Simulation summary

1. Cs₃RbCl₂Br₂ (I4/mmm, No. 139): PET-OMAD-S (machine-learned potential) volume per atom 42.4 Å³ per atom
2. ordered AlP₀.₅As₀.₅ (Cm, No. 8): PBE volume per atom 22.2 Å³ per atom
3. ordered Hf₀.₅Ti₀.₅ (C2/m, No. 12): PET-MAD-S 1.6 (machine-learned potential) volume per atom 20.1 Å³ per atom
4. NbV₂Si₆ (C222, No. 21): PBE volume per atom 13.5 Å³ per atom
5. HfW₂TiO₈ (Pmmm, No. 47): PET-OMat-S (machine-learned potential) (remark: doubtful: it relaxed to a cell whose proportions differ from the given one's by over 8%) volume per atom 12.1 Å³ per atom
6. tetragonal InTe (I4/mcm, No. 140): PBE volume per atom 33.2 Å³ per atom [measured: InTe (Fm-3m): volume 29.22 Å³/atom (diffraction)]
7. Cd5ZnP2Bi2 (Cmmm): PET-OMat-S (machine-learned potential) volume per atom 29.1 Å³ per atom
8. BeTiB (P-6m2, No. 187): PBE volume per atom 9.8 Å³ per atom
9. Ga₃FeO₆ (R3, No. 146): PET-OMat-S (machine-learned potential) volume per atom 10.2 Å³ per atom
10. Si3Ge3N8 (R-3m): MACE-MPA-0 (machine-learned potential) volume per atom 9.2 Å³ per atom
11. trirutile MgSb₂O₆: PBE volume per atom 11.7 Å³ per atom [measured: volume 10.97 Å³/atom (diffraction)]
12. Mg₂ZnCd₂O₅ (Cm, No. 8): PBEsol volume per atom 13.4 Å³ per atom